Rh2InSn2Sb in Fmm2, (001) surface, sites: 2 by RPA, on RPBE's structures => RPA adsorption energy of CO -0.50 eV
Co21Ge2B6 in Fm-3m, cubic, interstitial H by r2SCAN => E_bind (single H interstitial) -0.55 eV, ΔV on adding one H atom 1.8 Å3
BiInF6 in R-3, (01-12) surface, atoms: as cut by HSE06, as a correction to r2SCAN+rVV10 => HSE06 depth of the valence band maximum below the vacuum level 10.97 eV, HSE06 electron affinity 5.22 eV
RbGa3F8 in P4/nmm by derived from HSE06, and from the study of self-trapping (r2SCAN+rVV10, with the carrier's self-interaction removed), with any spin-orbit correction => calculated band gap (including any spin-orbit correction) minus the self-trapped hole level depth 1.56 eV
LiGdHg30Se8S24 in P1, triclinic by r2SCAN+rVV10 (remark: the magnetic order is undecided) => magnetic moment 0.1 μB/atom
K3NaSn4O6 in R3 by r2SCAN+rVV10 => formation energy -1.6 eV atom⁻¹
Cs2SiF6 in Fm-3m, cubic by r2SCAN => volume 19 Å³/atom [measured: volume = 19.52 Å³/atom (diffraction)]
W3TeSe5 in Cmc2_1, orthorhombic, interstitial H by the study of a defect (r2SCAN+rVV10, against HSE06's band edges) => E_form (mid-gap Fermi level, growth conditions favoring the defect) 1.49 eV
Ni2Pd4AlSi5 (nickel palladium aluminum silicide) in Pmc2_1, orthorhombic by r2SCAN => ρ 7.05 g/cm³, E_coh 4.92 eV atom⁻¹, density of states at the Fermi level 0.25 per eV per atom
Ni5Rh2O8 in Immm by r2SCAN+U => formation energy -1.1 eV atom⁻¹
Cs2Zn3Sn2S8 (cesium zinc tin sulfide) in C2, monoclinic by HSE06 => calculated direct band gap 2.59 eV, calculated band gap with SOC 2.57 eV
Al2Si7C7N2 in P3m1 by HSE06 => calculated energy gap 1.1 eV
BaCuScSe3 (barium copper scandium selenide) in Cmcm, orthorhombic by HSE06 => volume 24 Å³/atom
Ba4Pb2Ga3Ta3O18 in Imm2 by r2SCAN => formation energy -2.7 eV atom⁻¹
Ca-La-Cu compound Ca3La2Cu6 in R-3m, rhombohedral by r2SCAN+rVV10 => volume 25 Å³/atom
Zn7CoSe8 (zinc cobalt selenide) in F-43m, cubic by r2SCAN => K0 65 GPa